Task: estimate the GFN1-xTB (tight binding) result for CSi$_{7}$ (space group #146) (-1% [11$\bar{2}$0] uniaxial strain).
Answer: calculated band gap 0.0 eV

Task: estimate the HSE06 hybrid DFT result for cubic perovskite rubidium lead iodide.
Answer: calculated band gap 2.0 eV

Task: estimate the DFT-LDA result for Sr2H3I (space group P-3m1) (+1% uniaxial strain along [1-100]).
Answer: calculated band gap 1.8 eV

Q: What does DFT-LDA give for BaCd2P2 (space group P-3m1) (at 6 GPa)?
A: The calculated band gap is 0.9 eV.
Experiment gives BaCd2P2 (P-3m1) at ambient pressure a band gap of 1.46 eV (powder, photoluminescence).

Task: estimate the r2SCAN meta-GGA result for MgGeNAs (space group #156) (constrained to the MgGeNSb lattice).
Answer: calculated band gap 1.1 eV

Task: estimate the GGA-PBEsol result for LiFe$_{6}$Ga$_{4}$ (space group #166) (under biaxial strain of -4.5% in the (0001) plane, other dimensions fixed).
Answer: calculated band gap 0.0 eV

Task: estimate the HSE06@PBE result for yttrium tantalate (space group #4) (under biaxial strain of +2.4% in the (001) plane).
Answer: calculated band gap 4.9 eV
Experimentally, unstrained YTaO4 (phase not stated) has an optical gap of 5.2 eV (luminescence excitation spectrum).

Task: estimate the GGA-PBE result for HfTiN (space group #65) (+1.2% [010] uniaxial strain).
Answer: calculated band gap 0.0 eV

Q: What does HSE06@PBE give for HgMg3S2Se2 (space group P3m1) (-2% biaxial strain in the (11-20) plane)?
A: The calculated band gap is 2.1 eV.

Task: estimate the HSEsol result for Pb2O3 (space group P21/c).
Answer: calculated band gap 1.9 eV

Q: What does SCAN give for nickel oxide (space group #166) (+2.4% [0001] uniaxial strain)?
A: The calculated band gap is 2.5 eV.
As measured, unstrained NiO (R-3m) has a band gap of 3.5 eV (4 K, optical reflectivity).

Q: What does RPBE give for HfTa$_{3}$C$_{2}$N$_{2}$ (space group #156)?
A: The calculated band gap is 0.0 eV.